DFT results

Compound; Symmetry; Case; expt.; Method; Result
Mo3WS8; Pmm2; (010)-plane biaxial strain: +3%; -; rSCAN; electron effective mass 0.58 electron masses
Sn4MoS10; P-3m1; pressure: 6 GPa; -; vdW-DF-cx; volume 19.3 Å³ per atom
sphalerite-type CdTe; -; ε_[111] = -3%, uniaxial; unstrained CdTe (F-43m): volume 34.01 Å³/atom (diffraction); PBE; volume 35.8 Å³ per atom
Nb2Ti2CN3; Pmmm; -; -; PBEsol; longest distance from C to its first shell of neighbours 2.156 Å